1. LiZrPt2 [Fm-3m, no. 225]: PW91 volume 17 Å³ per atom
2. barium zinc fluoride [R-3m, no. 166], at 15 GPa: PET-OMat-S (machine-learned potential) volume 13 Å³ per atom [measured: BaZnF4 (Cmc21) at ambient pressure: volume 14.93 Å³/atom (290 K, diffraction)]
3. monoclinic InGaO3 [C2/m, no. 12]: PET-OMat-S (machine-learned potential) volume 13 Å³ per atom [measured: InGaO3 (P63/mmc): volume 11.42 Å³/atom (diffraction)]
4. HfOsSi [P-62m, no. 189]: DFT-PBEsol volume 15 Å³ per atom